{"compound": "NiZnSe2", "space_group": "R-3m, rhombohedral", "system": "ε_biax = -2.4% in the (0001) plane, all other strains zero", "method": "PBE", "density of states N(E) averaged over approximately EF ± 0.2 eV [states/eV per atom]": 0.582, "Fermi-surface average of vF [10⁵ m/s]": 5.246, "strain energy [meV atom⁻¹]": 12.61, "mean in-plane stress σ∥ (positive = tensile) [GPa]": -5.179}
{"compound": "4H-copper", "method": "PBE+SOC", "density of states N(E) averaged over approximately EF ± 0.2 eV [states/eV per atom]": 0.317, "Fermi-surface average of vF [10⁵ m/s]": 10.22}
{"compound": "Fe4Co3", "space_group": "R3", "system": "at 10 GPa", "method": "PBEsol", "density of states N(E) averaged over approximately EF ± 0.2 eV [states/eV per atom]": 1.454, "spin polarization near the Fermi level [%]": -1.77, "largest local spin magnetic moment μ_spin [Bohr magnetons]": 2.231}
{"compound": "AgCuAl", "space_group": "C2/m, monoclinic", "system": "ε_biax = +3% in the (001) plane, all other strains zero", "method": "PBEsol", "density of states N(E) averaged over approximately EF ± 0.2 eV [states/eV per atom]": 0.253, "mean in-plane stress σ∥ (positive = tensile) [GPa]": 6.957}
{"compound": "LiCu2", "space_group": "P-3m1", "method": "PBEsol+D3(BJ)", "density of states N(E) averaged over approximately EF ± 0.2 eV [states/eV per atom]": 0.290, "Fermi-surface average of vF [10⁵ m/s]": 9.359}
{"compound": "Ta2TiVC4", "space_group": "Pmmm", "system": "+0.8% biaxial strain in the (010) plane", "method": "PBEsol", "density of states N(E) averaged over approximately EF ± 0.2 eV [states/eV per atom]": 0.380, "strain energy [meV atom⁻¹]": 2.995, "mean in-plane stress σ∥ (positive = tensile) [GPa]": 6.089}
{"compound": "B2 ruthenium monoaluminide", "system": "constrained to the RuGa lattice", "method": "r2SCAN", "density of states N(E) averaged over approximately EF ± 0.2 eV [states/eV per atom]": 0.780, "Fermi-surface average of vF [10⁵ m/s]": 5.702, "arithmetic mean of the Voigt and Reuss shear moduli [GPa]": 112.1, "Young's modulus (Voigt–Reuss–Hill average) [GPa]": 284.8, "elastic constant C11 [GPa]": 328.0, "elastic constant C12 [GPa]": 145.9, "experiment": "unstrained RuAl (Pm-3m): shear modulus 106 GPa (polycrystal, experimental column of Table 8), Young's modulus 267 GPa"}
{"compound": "VIr2NiSi4", "space_group": "P4/mmm, tetragonal", "method": "PBE", "density of states N(E) averaged over approximately EF ± 0.2 eV [states/eV per atom]": 0.412}
{"compound": "In2NAs", "space_group": "P-4m2, tetragonal", "method": "LDA", "density of states N(E) averaged over approximately EF ± 0.2 eV [states/eV per atom]": 0.156, "Fermi-surface average of vF [10⁵ m/s]": 2.964}
{"compound": "tetragonal Mn3Ga", "system": "ε_[100] = +2%, uniaxial", "method": "PBEsol", "density of states N(E) averaged over approximately EF ± 0.2 eV [states/eV per atom]": 0.848, "Fermi-surface average of vF [10⁵ m/s]": 2.809, "spin polarization near the Fermi level [%]": -48.02, "largest local spin magnetic moment μ_spin [Bohr magnetons]": 2.489, "strain energy [meV atom⁻¹]": 0.711, "longitudinal stress in uniaxial tension (+) or compression (−) [GPa]": 1.122, "experiment": "unstrained Mn3Ga (D0_22, I4/mmm): ordered moment 3.29 μB (for Mn, 2b site, total magnitude, tilted 21 deg from c-axis, neutron diffraction)"}
{"compound": "FeMn", "space_group": "P4/mmm", "method": "PBEsol", "remark": "doubtful", "density of states N(E) averaged over approximately EF ± 0.2 eV [states/eV per atom]": 1.452, "Fermi-surface average of vF [10⁵ m/s]": 3.259}
{"compound": "WNbSiGe", "space_group": "Pmm2, orthorhombic", "method": "PBE", "density of states N(E) averaged over approximately EF ± 0.2 eV [states/eV per atom]": 0.507}
{"compound": "VPdGe", "space_group": "P4/nmm, tetragonal", "method": "PBE", "density of states N(E) averaged over approximately EF ± 0.2 eV [states/eV per atom]": 0.965}
{"compound": "B19 MoIr", "space_group": "Pmma", "method": "PBE", "density of states N(E) averaged over approximately EF ± 0.2 eV [states/eV per atom]": 0.674, "Fermi-surface average of vF [10⁵ m/s]": 5.752}
{"compound": "LiCdPdSn", "space_group": "F-43m", "method": "PBEsol", "density of states N(E) averaged over approximately EF ± 0.2 eV [states/eV per atom]": 0.252, "Fermi-surface average of vF [10⁵ m/s]": 10.20, "arithmetic mean of the Voigt and Reuss shear moduli [GPa]": 29.21, "Young's modulus (Voigt–Reuss–Hill average) [GPa]": 78.75, "elastic constant C11 [GPa]": 100.3, "elastic constant C12 [GPa]": 79.47}
{"compound": "rock-salt indium monoarsenide", "space_group": "Fm-3m, cubic", "method": "revTPSS", "density of states N(E) averaged over approximately EF ± 0.2 eV [states/eV per atom]": 0.560, "Fermi-surface average of vF [10⁵ m/s]": 8.150, "arithmetic mean of the Voigt and Reuss shear moduli [GPa]": 27.08, "Young's modulus (Voigt–Reuss–Hill average) [GPa]": 72.28, "energy relative to zinc blende [meV atom⁻¹]": 105.9, "νH": 0.335, "experiment": "InAs (F-43m): shear modulus 28 GPa, Young's modulus 74 GPa, Poisson's ratio 0.3"}
{"compound": "NiAl5", "space_group": "C2/m, monoclinic", "method": "LDA", "density of states N(E) averaged over approximately EF ± 0.2 eV [states/eV per atom]": 0.383}
{"compound": "PbSi3C3Sn", "space_group": "P3m1, trigonal", "system": "constrained to the GeSi3C3Sn lattice", "method": "PBE", "density of states N(E) averaged over approximately EF ± 0.2 eV [states/eV per atom]": 0.335}
{"compound": "GdCuSb2", "space_group": "P4/nmm, tetragonal", "system": "-1% (100) biaxial strain", "method": "PBE", "density of states N(E) averaged over approximately EF ± 0.2 eV [states/eV per atom]": 0.369, "spin polarization near the Fermi level [%]": -14.92, "largest local spin magnetic moment μ_spin [Bohr magnetons]": 6.743, "strain energy [meV atom⁻¹]": 1.705, "mean in-plane stress σ∥ (positive = tensile) [GPa]": -1.089}
{"compound": "Co2ZrSi2", "space_group": "I4/mmm, tetragonal", "system": "ε_[001] = -1.5%, uniaxial", "method": "PBEsol", "density of states N(E) averaged over approximately EF ± 0.2 eV [states/eV per atom]": 0.543, "strain energy [meV atom⁻¹]": 2.809, "longitudinal stress in uniaxial tension (+) or compression (−) [GPa]": -4.040}
{"compound": "Zr3VC4", "space_group": "Pm-3m, cubic", "method": "PBEsol", "density of states N(E) averaged over approximately EF ± 0.2 eV [states/eV per atom]": 0.340, "arithmetic mean of the Voigt and Reuss shear moduli [GPa]": 172.8, "Young's modulus (Voigt–Reuss–Hill average) [GPa]": 419.4, "elastic constant C11 [GPa]": 511.6, "elastic constant C12 [GPa]": 110.5, "elastic constant C44 [GPa]": 156.4}
{"compound": "YScPb", "space_group": "I4/mmm, tetragonal", "system": "constrained to the YScGe lattice", "method": "PBE", "density of states N(E) averaged over approximately EF ± 0.2 eV [states/eV per atom]": 1.256}
{"compound": "CoPtB2", "space_group": "Amm2, orthorhombic", "method": "r2SCAN", "density of states N(E) averaged over approximately EF ± 0.2 eV [states/eV per atom]": 0.426, "Fermi-surface average of vF [10⁵ m/s]": 4.053}
{"compound": "Ag5NiSn2", "space_group": "Pmm2, orthorhombic", "method": "PBEsol", "density of states N(E) averaged over approximately EF ± 0.2 eV [states/eV per atom]": 0.344, "arithmetic mean of the Voigt and Reuss shear moduli [GPa]": 31.05, "Young's modulus (Voigt–Reuss–Hill average) [GPa]": 85.13, "νH": 0.371, "speed of sound (longitudinal, polycrystalline) [km/s]": 3.871, "transverse elastic wave velocity in the polycrystal [km/s]": 1.753}